Simulation summary

1T-hafnium(IV) sulfide in P$\bar{3}$m1, +2.25% shear strain between [1-100] and [0001]
functional: PBE+D3(BJ)
softest optical mode frequency at q = 0 (negative if unstable): 150.8 cm⁻¹
mean high-frequency relative permittivity: 9.039
isotropically averaged refractive index n(λ → ∞): 3.006
expt.: unstrained HfS2 (P-3m1): electronic permittivity = 6.2 (in the basal plane), refractive index = 2.49

Ge$_{2}$BiGa$_{3}$Se$_{8}$ in C222
functional: PET-OMAD-S (machine-learned potential)
softest optical mode frequency at q = 0 (negative if unstable): -113.1 cm⁻¹

hcp copper, at 9 GPa
functional: PET-OMAD-S (machine-learned potential)
softest optical mode frequency at q = 0 (negative if unstable): 114.9 cm⁻¹

Sc$_{4}$In$_{3}$N$_{7}$ in C2/m, +2% uniaxial strain along [010], other dimensions held
functional: DFT-PBE
softest optical mode frequency at q = 0 (negative if unstable): 124.8 cm⁻¹
mean high-frequency relative permittivity: 9.746
isotropically averaged refractive index n(λ → ∞): 3.122

wurtzite cadmium(II) telluride
functional: DFT-PBE
softest optical mode frequency at q = 0 (negative if unstable): 28.75 cm⁻¹

SiGe in P6$_{3}$/mmc, +2.4% uniaxial strain along [11-20]
functional: DFT (LDA)
softest optical mode frequency at q = 0 (negative if unstable): 58.43 cm⁻¹

Ge$_{3}$HfTi$_{2}$O$_{9}$ in P4mm
functional: DFT-PBE
softest optical mode frequency at q = 0 (negative if unstable): -150.4 cm⁻¹

In$_{3}$AlPSb$_{3}$ in R3m
functional: PET-OMat-S (machine-learned potential)
softest optical mode frequency at q = 0 (negative if unstable): 34.40 cm⁻¹

IrAl$_{2}$ in Fm$\bar{3}$m
functional: DFT-r2SCAN
softest optical mode frequency at q = 0 (negative if unstable): 246.4 cm⁻¹

CuPt-ordered InGaAs2 in R3m, -1.5% biaxial strain in the (0001) plane
functional: DFT-PBE
softest optical mode frequency at q = 0 (negative if unstable): 45.60 cm⁻¹

VTe$_{2}$ (vanadium(IV) telluride), isolated sheet
functional: DFT-PBEsol
softest optical mode frequency at q = 0 (negative if unstable): 88.36 cm⁻¹

Ga$_{3}$PAs$_{2}$ in I$\bar{4}$m2
functional: DFT-PBE
softest optical mode frequency at q = 0 (negative if unstable): 71.89 cm⁻¹

Cd2STe in P-4m2
functional: DFT (LDA)
softest optical mode frequency at q = 0 (negative if unstable): 40.62 cm⁻¹

TiSi in Cmmm, -1% uniaxial strain along [010]
functional: DFT-PBE
softest optical mode frequency at q = 0 (negative if unstable): 132.3 cm⁻¹

InN (indium mononitride), +2.4% biaxial strain in the (0001) plane
functional: PET-OMat-S (machine-learned potential)
softest optical mode frequency at q = 0 (negative if unstable): 90.19 cm⁻¹

Sb2TaNbS8, sheet, +0.5% biaxial strain in its plane
functional: PET-OMAD-S (machine-learned potential)
softest optical mode frequency at q = 0 (negative if unstable): 17.48 cm⁻¹